Simulation summary

| Formula | Space group | System | lab value | Theory | Remark | Result |
|---|---|---|---|---|---|---|
| Ag3Cu3Sn2 | Pmm2 | +2% biaxial strain in the (001) plane, other dimensions held | - | PBEsol | doubtful | energy relative to the unstrained cell 8.492 meV/atom |
| tetragonal GaIn2Sb3 | I-4m2, tetragonal | - | - | PBEsol+D3 | - | volume 32.3 Å³/atom |
| SnSe | - | sheet | - | PBE | doubtful | electron affinity 3.96 eV |
| monoclinic TiZrHf2S8 | P2/m, monoclinic | - | - | GW (G₀W₀@PBE) | - | calculated band gap 1.19 eV |
| orthorhombic tungsten diphosphide | Cmc2_1, orthorhombic | - | a = 3.168, b = 11.165, c = 4.975 Å (295 K, X-ray diffraction, on the paper's own axes), density 9.17 g/cm³ (MoP2 type) | PBEsol | - | lattice constant a 3.151 Å; lattice constant b 11.14 Å; lattice constant c 4.956 Å; density 9.386 g/cm³; mean distance to the nearest neighbour 2.265 Å; shortest distance from P to its first shell of neighbours 2.160 Å |
| Zn2SnGeN4 | Pc | - | - | r²SCAN+D3(BJ) | - | energy of formation -0.25 eV/atom |
| orthorhombic MoZrHf2O8 | Amm2, orthorhombic | - | - | HSE06@PBE | - | calculated band gap 2.84 eV |
| rhombohedral Al3In4P3As4 | R3m, rhombohedral | - | - | PET-OMat-S (machine-learned potential) | - | elastic constant C44 28.91 GPa |
| tetragonal AGS | - | - | static permittivity 8.41 (average over crystal directions) | PBEsol | doubtful | static permittivity 10.2 |
| cubic W2MoTa | F-43m, cubic | - | - | PBEsol | - | energy of formation -0.11 eV/atom |
| dhcp gold | - | uniaxial [0001] strain of +0.75% | unstrained Au (Fm-3m): volume 16.96 Å³/atom (diffraction) | RPBE | - | volume 18.8 Å³/atom |
| Ag | Fm-3m | - | - | PW91 | - | mean Fermi velocity 13.93 10⁵ m/s |
| monoclinic Mo2W2Ge3Si5 | Pm, monoclinic | - | - | optB88-vdW | - | calculated band gap 0.00 eV |
| monoclinic Ni2PdCoGe4 | Pm, monoclinic | - | - | LDA | - | volume 13.4 Å³/atom |
| trigonal Cd7HgS6Te2 | P3m1, trigonal | +1% equibiaxial strain in (0001) | - | PBEsol | - | lattice constant a 4.280 Å; lattice constant c 27.59 Å; density 5.444 g/cm³; mean distance to the nearest neighbour 2.566 Å; shortest distance from Cd to its first shell of neighbours 2.511 Å; longest distance from Cd to its first shell of neighbours 2.827 Å |
| cubic potassium calcium trifluoride | Pm-3m, cubic | - | - | PBEsol+D3(BJ) | doubtful | hole mass (harmonic mean over directions) 3.519 m_e |